Simulation summary

compound  symmetry  case  method  remark  result  measured
ordered Ge0.2Si0.8  No. 8  substitutional phosphorus impurity at the silicon site (P_Si) (site 6 of 8), 1 in 24  r2SCAN  -  cell parameter along the b axis 3.870 Å; lattice parameter c 9.463 Å; mean dopant-site bond length (CN = 4) 2.358 Å; relative change in mean atomic volume -0.781 %  -
(001) W2MoSiGe5 surface  No. 5  13.5 Å film  RPBE  -  WF 4.20 eV  -
ScInAl2O6  No. 146  substitutional titanium impurity at the scandium site (Ti_Sc), 1 in 4  PBEsol  -  total spin magnetic moment of the cell 0.936 μ_B; largest atomic spin magnetic moment 0.755 μ_B  -
β-Sn  No. 141  -  PET-OMat-S (machine-learned potential)  -  volume 28.5 Å³/atom  volume 27.06 Å³/atom (298 K, diffraction)
wurtzite HgTe  P63mc  (10-10) surface, 12.0 Å film  PBEsol  -  VBM depth below vacuum 4.88 eV  HgTe (F-43m): ionisation energy 5.5 eV (photoelectric threshold)
(10-10) hcp Ni surface  No. 194  12.9 Å film  SevenNet-l3i5 (machine-learned potential)  -  surface formation energy 2.10 J/m^2  Ni (Fm-3m): mean surface energy 1.86 J/m²
NbSnS2Se2  No. 8  ultrathin sheet, 2 layers  rev-vdW-DF2  -  density of states N(E) averaged over approximately EF ± 0.2 eV 0.417 states/eV per atom  -
(0001) hexagonal NbSi2 surface  -  11.0 Å film  PBE  -  surface formation energy 2.28 J/m^2  -
InGaSSe  R3m  sheet, 2 layers  rSCAN  doubtful  directionally averaged hole effective mass (harmonic mean) 3.517 m_0  -
YInH6O6  No. 174  -  SevenNet-l3i5+D3(BJ) (machine-learned potential)  -  formation energy from the elements -1.56 eV atom⁻¹  -
MnSnSbAsO8  Cm  -  PBE  -  volume 14.1 Å³/atom  -
Mo3ReTe8  No. 25  neutral molybdenum vacancy (V_Mo) (site 3 of 3), 24-atom cell, from the pure elements  optB88-vdW  doubtful: it includes the strain energy of another functional's geometry  formation enthalpy 2.71 eV  -
ordered Hf0.75Ti0.25O2  No. 71  -  PBE+U+D3(BJ)  -  volume 12.2 Å³/atom  -
(11-20) Al2O3 surface  No. 160  9.1 Å film  PBE  -  electron affinity χ 3.15 eV  Al2O3 (phase not stated): electron affinity 1 eV
CoNi2Si6  No. 71  neutral silicon vacancy (V_Si) (next to 2 Co and 2 Ni), 36-atom cell  r2SCAN  -  density of states N(E) averaged over approximately EF ± 0.4 eV 0.200 states/eV per atom  -
Li5NCl2  No. 166  substitutional oxygen impurity at the nitrogen site (O_N), 1 in 4  PBEsol  -  lattice parameter a 3.605 Å; lattice parameter c 28.41 Å; mean dopant-site bond length (CN = 8) 2.099 Å; relative change in mean atomic volume 0.151 %  -
(100) ordered Ge0.5Si0.5O2 surface  No. 113  8.6 Å film  MACE-MPA-0 (machine-learned potential)  -  surface formation energy 0.95 J/m^2  -
Na2CuInP2  -  (001)-oriented film, about 7 Å thick, with Hg for the outermost Na  r²SCAN+D3(BJ)  -  calculated Eg 0.00 eV  -
FeSbS  P21/c  (010) surface, 11.7 Å film  LDA  doubtful  electron affinity χ 4.65 eV  -
ZrSeTe  No. 156  ultrathin sheet, 1 layer  PET-MAD-S 1.6 (machine-learned potential)  doubtful: it includes the strain energy of another functional's geometry  formation energy from the elements -1.30 eV atom⁻¹  -
GaAl2P3  P3m1  (11-20) surface, 3.9 Å film  MS2  -  calculated minimum direct band gap 2.612 eV  -
AlInGa2O6  No. 146  substitutional silicon impurity at the gallium site (Si_Ga) (site 1 of 2), 1 in 8  r2SCAN  -  lattice parameter a 5.076 Å; lattice parameter c 13.57 Å; mean dopant-site bond length (CN = 6) 1.852 Å; relative change in mean atomic volume 0.159 %  -
Nb2SeS3Br4  No. 8  -  rev-vdW-DF2  doubtful: it includes the strain energy of another functional's geometry  mixing energy relative to NbSe2Br2 and NbS2Br2 in the C2/m structure 5.15 meV atom⁻¹  -
Si2GeO6  No. 21  -  WC  -  calculated Eg 4.67 eV  -